Simulation summary

Calculations on YRhF6 (#148) with rev-vdW-DF2 (remark: doubtful: it relaxed to a cell whose proportions differ from the given one's by over 8%) yield a V/N of 14 Å³ per atom.
Calculations on LaCu2Au (#123) (same cell size and shape as LaPd2Au) with r²SCAN (remark: without LO-TO splitting) yield a highest Γ-point phonon frequency of 158 1/cm.
With HSE, we obtain for Ba2CuAl7 (#115) a V/N of 23 Å³ per atom.
Calculations on CuAgAl2O4 (#187) ((1,1) superlattice) with WC (remark: doubtful: it includes the strain energy of another functional's geometry) yield an E_f of -2.1 eV/atom.
Calculations on aluminum tetraoxycarbide (#36) (+0.5% (001) biaxial strain) with PET-OMAD-S+D3(BJ) (machine-learned potential) yield an energy difference ΔE with respect to the unstrained lattice of 0.442 meV atom⁻¹ and a ⟨σ_∥⟩ (tension positive) of 1.141 GPa.
With r²SCAN, we obtain for HfPt4 (#87) (same cell size and shape as VPt4) a near-Fermi-level density of states (DOS, window half-width ≈ 0.2 eV) of 0.850 states/eV per atom.
With WC, we obtain for WRuAl2 (I4/mmm) (on the lattice of WRuNi2) a near-Fermi-level density of states (DOS, window half-width ≈ 0.2 eV) of 0.588 states/eV per atom and an average band velocity magnitude at E_F of 6.177 10⁵ m/s.
With GGA-PBEsol, we obtain for rock-salt barium monoxide (#225) (remark: without LO-TO splitting) a highest Γ-point phonon frequency of 78 1/cm. Measurements on BaO (Fm-3m) find a highest zone-centre phonon of 146 cm⁻¹ (infrared TO mode).
With LC-ωPBE, we obtain for CaHgCl2 (#166) (under +2.25% shear between [0001] and [11-20]) a calculated min. direct gap of 8.149 eV.
With GGA-PBEsol, we obtain for Ba2CaZnO4 (#65) a directionally averaged hole effective mass (harmonic mean) of 1.089 mₑ and a max. Γ phonon freq. (computed cell) of 463.4 1/cm.
With r²SCAN, we obtain for Mg3Sn3Zn2O8 (#99) a CBM effective mass of 0.36 mₑ.
Calculations on RbSc2Cl7 (Cmmm) with GW (G0W0@HSE06) yield a calculated band gap of 5.5 eV.
With rigid-ion Morse (force field), we obtain for BaZn2MgSi2O8 (#147) a bulk modulus B of 114 GPa.
Calculations on LiAgIn2S4 (#82) with HSE (remark: without LO-TO splitting) yield a highest Γ-point phonon frequency of 340 1/cm.
Calculations on Ge3Si2C (#156) ((10-10) biaxial strain, ε_∥ = +1%, ε_⊥ = 0) with r²SCAN (remark: without LO-TO splitting) yield a highest Γ-point phonon frequency of 734 1/cm.
Calculations on Ir (R-3m) with GGA-PBEsol (remark: without LO-TO splitting) yield a highest Γ-point phonon frequency of 194 1/cm.
Calculations on VMo3 (#225) with HSE yield a min. optical phonon freq. at Γ (imag. as negative) of 227.6 1/cm.
Calculations on MoIrAl (#74) with GGA-PBEsol yield a min. optical phonon freq. at Γ (imag. as negative) of -58.46 1/cm.
With r²SCAN, we obtain for Hf3Zr2TiAu3Cu3 (#35) a near-Fermi-level density of states (DOS, window half-width ≈ 0.4 eV) of 0.512 states/eV per atom, a max. Γ phonon freq. (computed cell) of 235.2 1/cm and an energy of mixing ΔE_mix (reference states: HfTiAuCu and HfZrAuCu, both in space group P4mm) of 8.894 meV atom⁻¹.
Calculations on α-platinum(IV) oxide (#164) with PET-MAD-S 1.6+D3(BJ) (machine-learned potential) (remark: without LO-TO splitting) yield a highest Γ-point phonon frequency of 567 1/cm. Experimentally, it has a highest zone-centre phonon of 560 cm⁻¹ (α, Eg, highest of Raman-active modes only, Raman scattering).
Calculations on Ti3Pt2CoAl3 (#189) with MACE-MPA-0 (machine-learned potential) (remark: without LO-TO splitting) yield a highest Γ-point phonon frequency of 319 1/cm.
With r²SCAN, we obtain for Ta6Zn2GaAl3 (#5) a mean separation ⟨d⟩ between zinc and its 11 closest neighbors of 2.786 angstrom and a mean separation ⟨d⟩ between gallium and its 11 closest neighbors of 2.797 angstrom.
Calculations on LaPdZn2Si (#44) with GGA-PBEsol yield an E_f of -0.6 eV/atom.
Calculations on NiGeSb (#166) with GGA-PBEsol yield an E_f of -0.2 eV/atom.